Simulation summary

zinc-blende cadmium telluride was studied in DFT-LDA, where its volume equals 32.6 Å^3/atom. When it is measured, the volume is 34.01 Å³/atom (diffraction).

bcc thallium was studied in PET-OMAD-S (machine-learned potential), where its VRH shear modulus G equals 5.66 GPa, its VRH-averaged elastic modulus E equals 16.08 GPa, its elastic constant C11 equals 35.66 GPa, its elastic constant C12 equals 33.12 GPa, its elastic constant C44 equals 13.38 GPa and its Poisson's ratio (Voigt–Reuss–Hill average) equals 0.421. Experiment gives it a C11 of 43 GPa (at 523 K, by inelastic neutron scattering), a C12 of 39 GPa (at 523 K, by inelastic neutron scattering) and a C44 of 12 GPa (at 523 K, by inelastic neutron scattering). Experiment gives Tl (P63/mmc) a shear modulus of 2.67 GPa and a Young's modulus of 7.94 GPa (polycrystal, 298 K). Experiment gives Tl (hcp, P63/mmc) a Poisson's ratio of 0.46.

Within PET-OMAD-S (machine-learned potential), cubic LuHgSn [F-43m] is found to have a bulk modulus B0 of 64 GPa.

wurtzite cadmium sulfide (at 1.5 GPa) was studied in HSE06@PBE, where its calculated direct band gap equals 2.172 eV. When CdS (P63mc) at ambient pressure is measured, the band gap is 2.4 eV (295 K).